Computed values

Q: What does revTPSS give for ordered Hf$_{0.5}$Zr$_{0.5}$WCr (space group Imm2) (remark: doubtful: it includes the strain energy of another functional's geometry)?
A: The formation energy is -0.07 eV per atom.

Q: What does r2SCAN meta-GGA give for Al$_{2}$Cu (space group P-3m1) (+2% equibiaxial strain in (0001)) (remark: doubtful)?
A: The mean Fermi velocity is 10.43 10⁵ m/s and the energy relative to the unstrained cell is 7.234 meV/atom.

Q: What does DFT-LDA give for Al$_{4}$P$_{3}$N (space group P-43m)?
A: The volume is 17.0 Å³ per atom.

Q: What does vdW-DF2 give for Li$_{2}$PdGa (space group F-43m) (remark: without LO-TO splitting)?
A: The highest zone-center phonon is 366 cm⁻¹.

Q: What does PBE+D3(BJ) give for ordered InSe$_{0.5}$S$_{0.5}$ (space group P6$_{3}$mc)?
A: The lattice constant a is 3.944 Å, the lattice constant c is 16.42 Å, the density is 5.113 g/cm³ and the mean distance to the nearest neighbour is 2.592 Å.

Task: estimate the DFT-LDA result for LiYZn$_{6}$P$_{5}$ (space group I4mm) (under 0.5 GPa).
Answer: density of states within about 0.4 eV of the Fermi level 0.233 states/eV per atom

Task: estimate the r2SCAN meta-GGA result for Li$_{3}$Mn$_{6}$O$_{13}$ (space group C2/m).
Answer: magnetic moment 0.86 μB per atom

Task: estimate the DFT (PBEsol) result for α-quartz SiO2 (space group P3221) (-4.5% biaxial strain in the (0001) plane).
Answer: lattice constant a 4.736 Å, lattice constant c 5.506 Å, density 2.799 g/cm³, mean distance to the nearest neighbour 1.618 Å, shortest distance from O to its first shell of neighbours 1.618 Å and longest distance from O to its first shell of neighbours 1.626 Å
As measured, unstrained SiO2 (alpha quartz, P3121) has a = 4.913, c = 5.405 Å (298 K, X-ray powder diffraction). As measured, unstrained SiO2 (β-quartz (low-temperature, trigonal), P3121) has a density of 2.65 g/cm³ (298 K).

Q: What does PBE0 give for ScTaO4 (space group P-4m2)?
A: The computed band gap is 4.90 eV.

Task: estimate the DFT (PBEsol) result for Ba2ZrSnO6 (space group P4/mmm) (+1.5% biaxial strain in the (100) plane).
Answer: volume 14.7 Å³ per atom

Task: estimate the DFT-LDA result for AlB$_{3}$N$_{3}$As (space group Imm2) (remark: doubtful: it includes the strain energy of another functional's geometry).
Answer: formation energy -0.82 eV per atom

Task: estimate the rev-vdW-DF2 result for RuAsSb (space group Pmn2$_{1}$).
Answer: lowest optical phonon at the zone centre (negative if imaginary) 93.87 cm⁻¹

Q: What does PET-OMat-S (machine-learned potential) give for PdCoGeSi (space group Pm)?
A: The bulk modulus is 153 GPa.

Q: What does r2SCAN+D3(BJ) give for SnS2 (space group I-42d)?
A: The volume is 27.1 Å³ per atom.

Q: What does DFT (PBEsol) give for ordered Ba$_{0.5}$Sr$_{0.5}$ZrO$_{3}$ (space group P4/mmm)?
A: The bulk modulus is 163 GPa.

Task: estimate the PET-OMat-S (machine-learned potential) result for ZnTe (space group F-43m).
Answer: volume 29.5 Å³ per atom
Measurements on it find a volume of 28.22 Å³/atom (diffraction).

Q: What does DFT (PBEsol) give for InAl$_{5}$As$_{6}$ (space group P3m1) (+1.2% shear deformation between [1-100] and [11-20]) (remark: doubtful)?
A: The static dielectric constant is 12.5.

Q: What does DFT (PBE) give for PtNi$_{3}$Zn$_{4}$ (space group R3)?
A: The formation energy is -0.21 eV per atom.

Q: What does DFT (PBE) give for cobalt metal (Co) (space group Fm-3m)?
A: The elastic constant C12 is 174.7 GPa, the elastic constant C44 is 148.5 GPa and the largest spin moment on one atom is 1.665 μB.
Experiment gives it a C12 of 160 GPa (298 K) and a C44 of 92 GPa (298 K). Experiment gives Co (cubic close-packed (fcc), nanocrystalline, Fm-3m) an ordered moment of 1.8 μB (film, 21.6 nm, for Co, 300 K, SQUID magnetometry).

Task: estimate the PET-MAD-S 1.6 (machine-learned potential) result for a freestanding sheet of ordered GeS$_{0.5}$Se$_{0.5}$ (ε$_{biax}$ = +2.4% in plane) (remark: doubtful: it relaxed to a cell whose proportions differ from the given one's by over 8%).
Answer: energy relative to the unstrained cell 6.121 meV/atom and mean in-plane stress, positive in tension 0.901 N/m

Q: What does rev-vdW-DF2 give for a freestanding sheet of ordered GeSe$_{0.5}$Te$_{0.5}$ (remark: doubtful)?
A: The electron effective mass is 0.37 electron masses.

Q: What does DFT-LDA give for disodium peroxide (NaO) (space group P-62m)?
A: The computed smallest direct gap is 2.358 eV.

Q: What does PET-MAD-S 1.6+D3(BJ) (machine-learned potential) give for Li$_{2}$BiVO$_{6}$ (space group R3)?
A: The volume is 10.1 Å³ per atom.

Q: What does r2SCAN meta-GGA give for MgSnSe$_{2}$ (space group P4/nmm)?
A: The computed band gap is 0.49 eV.

Q: What does DFT (PBE) give for BaMnGe (space group P4/nmm)?
A: The lattice constant a is 4.329 Å, the lattice constant c is 9.469 Å, the density is 4.957 g/cm³, the mean distance to the nearest neighbour is 2.825 Å, the shortest distance from Mn to its first shell of neighbours is 2.558 Å and the longest distance from Mn to its first shell of neighbours is 2.558 Å.
As measured, BaMnGe (P4/nmm) has a = 4.5, c = 7.92 Å (diffraction).

Task: estimate the RPBE result for divanadium pentoxide (V$_{2}$O$_{5}$) (space group I4/mmm).
Answer: volume 15.8 Å³ per atom
In experiments on V2O5 (Pmmn), the volume is 12.91 Å³/atom (diffraction).

Task: estimate the DFT (PBEsol) result for HfW (space group Pm-3m) ((110) biaxial strain, ε$_{∥}$ = +2.4%, ε$_{⊥}$ = 0).
Answer: mean distance to the nearest neighbour 2.876 Å, shortest distance from Hf to its first shell of neighbours 2.876 Å and longest distance from Hf to its first shell of neighbours 2.921 Å

Q: What does DFT (PBEsol) give for ordered Ga$_{0.5}$Al$_{0.5}$P (space group R3m) ((0001) biaxial strain, ε$_{∥}$ = +4.5%, ε$_{⊥}$ = 0)?
A: The lowest optical phonon at the zone centre (negative if imaginary) is 95.71 cm⁻¹.

Task: estimate the DFT (PBE) result for ordered AlP$_{0.2}$As$_{0.8}$ (space group I-4) (-4.5% equibiaxial strain in (001)) (remark: without LO-TO splitting).
Answer: highest zone-center phonon 429 cm⁻¹

Q: What does DFT (PBEsol) give for TlAlF4 (space group I4/mcm) (+1.5% biaxial strain in the (110) plane, other dimensions held)?
A: The mean distance to the nearest neighbour is 1.994 Å, the shortest distance from F to its first shell of neighbours is 1.792 Å and the longest distance from F to its first shell of neighbours is 1.851 Å.

Q: What does DFT (PBEsol) give for ordered SnZr$_{0.5}$Ti$_{0.5}$O$_{3}$ (space group R3m)?
A: The formation energy is -2.43 eV per atom.

Task: estimate the DFT (PBE) result for ordered Hf$_{0.5}$Zr$_{0.5}$N (space group C2/m) (uniaxial ε_[100] = +3%, ε$_{⊥}$ = 0).
Answer: density of states within about 0.4 eV of the Fermi level 0.328 states/eV per atom, energy relative to the unstrained cell 13.41 meV/atom and uniaxial stress, positive in tension 11.95 GPa